Simulation summary

With r2SCAN+rVV10, we obtain for AgHgIO (No. 51) a volume of 24.0 Å^3/atom.
With r2SCAN meta-GGA, we obtain for behierite (BO4Ta) a volume of 8.8 Å^3/atom. Experimentally, it has a volume of 8.82 Å³/atom (diffraction).
With rev-vdW-DF2, we obtain for Ca2I2Po (No. 166) a volume of 37.8 Å^3/atom.
Calculations on LiBC (P-6m2) with DFT (PBE) yield a volume of 7.7 Å^3/atom.
Calculations on AlCo6Lu6Ni16 (No. 225) with r2SCAN meta-GGA yield a volume of 13.5 Å^3/atom.
With r2SCAN meta-GGA, we obtain for Cu3O4Rb2 (No. 166) a volume of 16.6 Å^3/atom.
Calculations on Os3ReTh2 (No. 166) with r2SCAN meta-GGA yield a volume of 19.2 Å^3/atom.
Calculations on MnO6V2 (No. 5) with r2SCAN+U yield a volume of 17.4 Å^3/atom. As measured, MnO6V2 (C2/m) has a volume of 11.39 Å³/atom (diffraction).
Calculations on CsLiO6Os2 (No. 194) with r2SCAN meta-GGA yield a volume of 13.8 Å^3/atom.
Calculations on Sr2CdGe2O7 (C2/c) with r2SCAN meta-GGA yield a volume of 14.2 Å^3/atom.
Calculations on GaTaO4 (Pnc2) with r2SCAN+rVV10 yield a volume of 10.6 Å^3/atom.
With r2SCAN meta-GGA, we obtain for KCuMn3S4 (Cmme) a volume of 25.4 Å^3/atom.
With r2SCAN+U+rVV10, we obtain for CrF3 (No. 214) a volume of 18.0 Å^3/atom.
Calculations on Gd2Hf4O11 (No. 21) with r2SCAN meta-GGA yield a volume of 12.4 Å^3/atom.
With r2SCAN+rVV10, we obtain for La3CuO5Cl (P4/nmm) a volume of 15.7 Å^3/atom.
Calculations on NaSm(CO3)2 (Pmc21) with PBE0 yield a volume of 11.3 Å^3/atom.